{"compound": "C7H6N2O2S", "space_group": "Pna2_1", "method": "r²SCAN+rVV10", "occupation n_2p per C atom": 2.7, "centre of gravity of the occupied C 2p states with respect to the top of the valence band [eV]": -5.21, "occupation n_1s per H atom": 0.6, "centre of gravity of the occupied H 1s states with respect to the top of the valence band [eV]": -6.54, "occupation n_2p per O atom": 4.3, "centre of gravity of the occupied O 2p states with respect to the top of the valence band [eV]": -4.20}
{"compound": "C6H16Cl4MnN2", "space_group": "P2_1/m", "method": "r²SCAN+rVV10 shifted to the HSE06 gap", "refractive index at 38° from [001] at a wavelength of 589 nm": 1.65, "refractive index at 589 nm for light polarized at 39° to a": 1.66, "n (E ∥ b, λ = 589 nm)": 1.66}
{"compound": "CeHf7O16", "space_group": "P-1", "method": "r²SCAN shifted to the HSE06 gap", "n(0)": 2.08, "high-frequency dielectric constant": 4.32, "real part of the complex refractive index at 589 nm": 2.12, "long-wavelength Δn": 0.065, "birefringence at 589 nm": 0.070, "V-number": 36}
{"compound": "ordered ScPtIn0.5Al1.5", "space_group": "Cm", "method": "r²SCAN", "elastic tensor component C46 [GPa]": 0.9}
{"compound": "C10H12N4OS", "space_group": "P-1", "method": "r²SCAN+rVV10 shifted to the HSE06 gap", "photon energy at which the direct absorption coefficient reaches 1 μm⁻¹ [eV]": 4.56, "theoretical absorption onset energy minus bandgap [eV]": 0.23, "photon energy at which the direct absorption coefficient reaches 10 μm⁻¹ [eV]": 4.77, "direct absorption coefficient at 589 nm [per μm]": 0.00, "photovoltaic efficiency limit of a 0.5 μm film from direct optical transitions [%]": 0.0}
{"compound": "LaCr3Ti4O12", "space_group": "Im-3", "method": "r²SCAN+U", "unscreened intraband plasma energy [eV]": 1.40, "lowest plasmon energy [eV]": 12.42, "solar energy absorption of an opaque layer [%]": 82, "daylight transmittance of a 10 nm film [%]": 73, "average interband ε₂ between 800 and 2500 nm": 2.3}
{"compound": "LaCu2Si", "space_group": "P6_3/mmc", "method": "r²SCAN", "La 5d projected DOS at the Fermi level (states/eV per La atom)": 0.74, "La 4f projected DOS at the Fermi level (states/eV per La atom)": 0.068, "Cu 3d projected DOS at the Fermi level (states/eV per Cu atom)": 0.082, "Si 3p projected DOS at the Fermi level (states/eV per Si atom)": 0.28}
{"compound": "Mn3Cr(PO4)6", "space_group": "R3", "method": "r²SCAN+U", "mean atomic volume [A^3/atom]": 11.9}
{"compound": "C5H9NO4", "space_group": "Ibam", "method": "r²SCAN+rVV10", "mean atomic volume [A^3/atom]": 8.8, "lab value": "volume = 9.44 Å³/atom (295 K, diffraction)"}
{"compound": "Ni12Sn3As", "space_group": "P4/mmm", "method": "r²SCAN", "occupation n_4s per As atom": 1.7, "As 4s-band center vs. E_F (occupied states) [eV]": -12.71, "occupation n_4p per As atom": 3.7, "As 4p-band center vs. E_F (occupied states) [eV]": -5.81}
{"compound": "MgMnPt6", "space_group": "P4/mmm", "method": "r²SCAN", "principal component of the electric field gradient at the magnesium site [×10²¹ V/m²]": 0.03, "principal component of the electric field gradient at the manganese site [×10²¹ V/m²]": -0.41, "asymmetry parameter of the electric field gradient at Mn": 0.00, "magnitude of the Mn quadrupole coupling constant [MHz]": 3.23, "highest zero-field quadrupole resonance frequency of the Mn nuclei [MHz]": 0.970}
{"compound": "CaLa2IrO6", "space_group": "P2_1/c", "method": "r²SCAN", "saturation magnetization [T]": 0.085}
{"compound": "Hf3Ni2Pt2As4", "space_group": "Pm", "method": "r²SCAN", "bulk elastic modulus [GPa]": 127}
{"compound": "TaNbB2", "space_group": "Amm2", "method": "r²SCAN", "DOS at the Fermi level [per eV per atom]": 0.22}
{"compound": "YMg2Au2Zn2", "space_group": "R-3m", "method": "r²SCAN", "unscreened intraband plasma energy [eV]": 5.51, "minimum unscreened plasma energy over polarizations [eV]": 4.34, "lowest plasmon energy [eV]": 11.52, "negative of the ratio of the real to the imaginary part of the permittivity at 633 nm": 1.4, "solar energy absorption of an opaque layer [%]": 30, "daylight transmittance of a 10 nm film [%]": 49}
{"compound": "Pa2Ir6B", "space_group": "Fm-3m", "method": "r²SCAN", "principal component of the electric field gradient at the protactinium site [×10²¹ V/m²]": 0.00, "principal component of the electric field gradient at the boron site [×10²¹ V/m²]": 0.00}
{"compound": "Sc3Cu2Zn4", "space_group": "C2/m", "method": "r²SCAN", "⟨V_Bader⟩(Sc) [Å3]": 11.6, "⟨V_Bader⟩(Cu) [Å3]": 18.9, "⟨V_Bader⟩(Zn) [Å3]": 18.9}
{"compound": "RuSbS", "space_group": "P2_1/c", "method": "r²SCAN", "average electron effective mass [mₑ]": 1.80}
{"compound": "YGaSn2", "space_group": "P4/mmm", "system": "119Sn Mössbauer spectrum", "method": "r²SCAN", "Sn IS vs. CaSnO3 or SnO2 [mm/s]": 2.31, "Sn Mössbauer ΔE_Q [mm/s]": -1.24, "principal component of the electric field gradient at the tin site [×10²¹ V/m²]": 14.3, "asymmetry parameter of the electric field gradient at Sn": 0.53}
{"compound": "ordered Cs0.5K0.5ClO4", "space_group": "R-3m", "method": "r²SCAN", "principal component of the electric field gradient at the cesium site [×10²¹ V/m²]": 3.06, "asymmetry parameter of the electric field gradient at Cs": 0.00, "magnitude of the Cs quadrupole coupling constant [MHz]": 0.254, "highest zero-field quadrupole resonance frequency of the Cs nuclei [MHz]": 0.054, "principal component of the electric field gradient at the potassium site [×10²¹ V/m²]": -1.64, "asymmetry parameter of the electric field gradient at K": 0.00}
{"compound": "Y6MgCu2", "space_group": "Immm", "method": "r²SCAN", "E_f [eV atom⁻¹]": -0.11}
{"compound": "Cs2Li2PuS4", "space_group": "C2/m", "method": "r²SCAN+rVV10", "centre of gravity of the occupied S 3p states with respect to the top of the valence band [eV]": -1.64}
{"compound": "MgNbZn2", "space_group": "P4/mmm", "method": "r²SCAN", "shear modulus [GPa]": 59.4, "elastic modulus (E) [GPa]": 148, "lateral contraction ratio ν": 0.25, "mass density [g/cm^3]": 6.34, "B [GPa]": 97.1, "universal anisotropy factor A_U": 1.8}
{"compound": "K3Pu2Cl8", "space_group": "Cmmm", "method": "r²SCAN+rVV10", "m(Pu) [μB]": 5.18}